DFT results

Within DFT-r2SCAN, CuLuS2 [P2/m] is found to have a formation energy of -1.55 eV atom⁻¹.
Within DFT-HSE06, Mg5Cu4S7 [P-3m1] is found to have a calculated electronic band gap of 2.82 eV.
Within DFT-HSE06, ZnC2N2 [P42nm] is found to have a formation energy of 0.20 eV atom⁻¹. Experiment gives ZnC2N2 (phase not stated) a formation enthalpy of 22.9 kcal/mol (single crystal, 298.15 K).
LiMnFeO4 [Pmn21] was studied in r²SCAN+U, where its maximum local magnetic moment equals 3.83 μ_B, its J_s equals 0.00 T and its energy by which FM order is favored over the best competing order equals -115.2 meV per magnetic atom.
Within DFT-r2SCAN, WFeC [Pnma] is found to have a formation energy of 0.22 eV atom⁻¹.
NbBF8 [Imm2] was studied in DFT-r2SCAN, where its calculated minimum direct band gap equals 5.63 eV.
Co3Ta2Si [P63/mmc] was studied in DFT-r2SCAN, where its crystal density equals 12.55 g/cm³, its energy relative to competing phases equals 14 meV per atom, its cohesive energy equals 6.19 eV atom⁻¹ and its DOS at the Fermi level equals 0.92 per eV per atom.
defect chalcopyrite Al2ZnSe4 was studied in r²SCANh, where its atomic volume equals 24.1 Å³ per atom. When it is measured, the volume is 23.58 Å³/atom (diffraction).
Within DFT-r2SCAN, AlV2(110) [I4/mmm] is found to have a WF of 4.53 eV.
Zr2OCl [P-3m1] was studied in r²SCAN+rVV10, where its maximum local magnetic moment equals 0.11 μ_B, its J_s equals 0.05 T, its absolute DOS spin polarization at E_F equals 52 % and its energy by which FM order is favored over the best competing order equals 7.1 meV per magnetic atom.
The (110) surface of YNi [Pm-3m] (no spin) was studied in DFT-r2SCAN, where its WF equals 3.16 eV.
Within DFT-r2SCAN, CuTlLi2F6 [R-3] is found to have a magnetization M of 0.00 μ_B/atom.
Within r²SCAN+rVV10, Cu4SiS4 [P-43m] is found to have a crystal density of 4.72 g/cm³, an energy relative to competing phases of 116 meV per atom and a cohesive energy of 4.10 eV atom⁻¹.
Within DFT-r2SCAN, Fe2Mn2O5 [C2/m] is found to have a maximum local magnetic moment of 3.89 μ_B, a J_s of 0.00 T, an absolute DOS spin polarization at E_F of 100 % and an energy by which FM order is favored over the best competing order of -247 meV per magnetic atom.
Ni2MnCl6 [P-31m] was studied in r²SCAN+rVV10, where its calculated minimum direct band gap equals 1.94 eV.
Within DFT-HSE06, AgTaO3 [R-3c] is found to have a calculated electronic band gap of 3.41 eV.